First-principles data

When Zr2PtPdAl2 in P-6m2 is calculated with r²SCAN, the a-axis length is 4.542 angstrom and the length of lattice vector c is 5.772 angstrom.
When GeBiTe3 in P-1, triclinic is calculated with r²SCAN, the a-axis length is 4.273 angstrom, the unit-cell parameter b is 6.189 angstrom and the length of lattice vector c is 12.26 angstrom.
When NbBiBa2O6 in C2/m, monoclinic is calculated with r²SCAN, the a-axis length is 10.46 angstrom, the unit-cell parameter b is 6.044 angstrom and the length of lattice vector c is 6.111 angstrom.
We ran r²SCAN on Ti_Hf in CuIrHfSc in F-43m, cubic (1/8 substitution) and found that its a-axis length is 6.452 angstrom, its avg. dopant–NN distance (8 neighbors) is 2.730 angstrom and its change in cell volume per atom is -0.945 %.
When SnRuVTi in F-43m, cubic is calculated with GGA-PBEsol, the a-axis length is 6.288 angstrom.
We ran r²SCAN on YZrSb in I4/mmm and found that its a-axis length is 4.277 angstrom, its length of lattice vector c is 16.66 angstrom, its ρ_calc is 6.579 g/cm^3, its nearest-neighbor distance averaged over all atoms is 3.071 angstrom and its average nearest-neighbor distance around Sb (CN = 9) is 3.103 angstrom. As measured, it has a = 4.245 Å (powder X-ray diffraction).
When Sr_Sc (site 2 of 2) in ScY3O6 in R-3, rhombohedral (1/4 substitution) is calculated with r²SCAN, the a-axis length is 9.600 angstrom, the length of lattice vector c is 10.93 angstrom, the avg. dopant–NN distance (6 neighbors) is 2.436 angstrom and the change in cell volume per atom is 2.788 %.
We ran r²SCAN+D3(BJ) on Bi_Te (site 2 of 3) in Mo4S2Se3Te3 in P1, triclinic (1/6 substitution) and found that its a-axis length is 3.317 angstrom, its unit-cell parameter b is 5.784 angstrom, its length of lattice vector c is 13.99 angstrom, its avg. dopant–NN distance (3 neighbors) is 2.869 angstrom and its change in cell volume per atom is 0.179 %.
We ran GGA-PBEsol on In_W in D019 Co3W in P6_3/mmc, hexagonal (1/6 substitution) and found that its a-axis length is 5.063 angstrom, its length of lattice vector c is 4.069 angstrom, its avg. dopant–NN distance (12 neighbors) is 2.581 angstrom and its change in cell volume per atom is 1.266 %.
We ran r²SCAN on PdCoAs6 in C2/m, monoclinic and found that its a-axis length is 11.85 angstrom, its unit-cell parameter b is 8.424 angstrom and its length of lattice vector c is 8.453 angstrom.
When Si_In (next to 2 P and 2 Sb) in In4P3Sb in Pmm2, orthorhombic (1/16 substitution) is calculated with r²SCAN, the a-axis length is 4.250 angstrom, the unit-cell parameter b is 8.629 angstrom, the length of lattice vector c is 6.014 angstrom, the avg. dopant–NN distance (4 neighbors) is 2.473 angstrom and the change in cell volume per atom is -1.093 %.
We ran r²SCAN on Y3PAs2 in C2/m, monoclinic and found that its a-axis length is 7.073 angstrom, its unit-cell parameter b is 4.085 angstrom, its length of lattice vector c is 10.01 angstrom, its ρ_calc is 5.140 g/cm^3, its nearest-neighbor distance averaged over all atoms is 2.880 angstrom and its average nearest-neighbor distance around As (CN = 6) is 2.903 angstrom.